First-principles data

Crystal	Symmetry	System	Theory	Remark	top zone-centre optical mode [1/cm]	experiment
Ga$_{6}$P$_{5}$As	#156	shear strain of +4.5% between the [0001] and [1-100] directions	PBEsol	without LO-TO splitting	380	-
KNi$_{2}$Se$_{2}$	#139	biaxially strained by +2% in the (001) plane, cell otherwise fixed	PET-MAD-S 1.6 (machine-learned potential)	without LO-TO splitting	212	-
rock salt VC	-	-	PBE	without LO-TO splitting	544	-
CsH	#221	-	PBE+D3(BJ)	without LO-TO splitting	339	-
Ge-I	-	-	LDA	without LO-TO splitting	296	highest zone-centre phonon 301 cm⁻¹ (Raman spectroscopy)
NaLi$_{2}$F$_{3}$	#139	-	SevenNet-l3i5 (machine-learned potential)	without LO-TO splitting	463	-
PtHgO2	P21/c	-	SevenNet-0 (machine-learned potential)	doubtful: it relaxed to a cell whose proportions differ from the given one's by over 8%; without LO-TO splitting	532	-
SnGeSi$_{4}$	#156	+1.5% [1-100] uniaxial strain, lateral dimensions fixed	LDA	without LO-TO splitting	474	-
Cd4Te3Se	P-43m	-	PET-OMAD-S (machine-learned potential)	without LO-TO splitting	165	-
cubic NaTaO3	Pm-3m	-	PET-MAD-S 1.6 (machine-learned potential)	without LO-TO splitting	563	-
h-BN	#194	under 2 GPa	GFN1-xTB (tight binding)	without LO-TO splitting	1265	BN (hexagonal, P63/mmc) at ambient pressure: highest zone-centre phonon 1370 cm⁻¹ (Lorentz oscillator parameters from literature infrared data)
Li$_{2}$Ag$_{3}$In$_{3}$	#8	-	PET-OMAD-S (machine-learned potential)	without LO-TO splitting	339	-
Sn$_{3}$Zr$_{2}$TiO$_{9}$	#38	-	PBEsol	without LO-TO splitting	752	-
ilmenite LiNbO$_{3}$	-	under 12 GPa	PET-OMAD-S (machine-learned potential)	without LO-TO splitting	785	LiNbO3 (R-3) at ambient pressure: highest zone-centre phonon 738 cm⁻¹ (powder, Raman scattering)
ZrBeSi	#194	(11-20)-plane biaxial strain: -2%	PET-MAD-S 1.6 (machine-learned potential)	without LO-TO splitting	724	-
SnSiO4	F-43m	-	SevenNet-0 (machine-learned potential)	without LO-TO splitting	1045	-
Sc$_{2}$InAlO$_{6}$	#146	-	SevenNet-0 (machine-learned potential)	without LO-TO splitting	633	-
MoSe$_{2}$	-	2D slab, in the MoS$_{2}$ lattice	LDA	without LO-TO splitting	369	-
inverse perovskite Ti$_{3}$AlN	-	-	PET-MAD-S 1.6 (machine-learned potential)	without LO-TO splitting	655	-
WC-type NbN	-	-	rev-vdW-DF2	without LO-TO splitting	537	-
Sc$_{2}$LaAlO$_{6}$	#146	-	SevenNet-0 (machine-learned potential)	without LO-TO splitting	673	-
rock-salt ScS	Fm-3m	+2% biaxial strain in the (001) plane	PBEsol	without LO-TO splitting	338	-
ZrAgZnC$_{2}$	#119	-	r²SCAN	without LO-TO splitting	625	-
WO$_{3}$	#129	(001)-plane biaxial strain: -1.5%	PET-OMat-S (machine-learned potential)	without LO-TO splitting	1054	-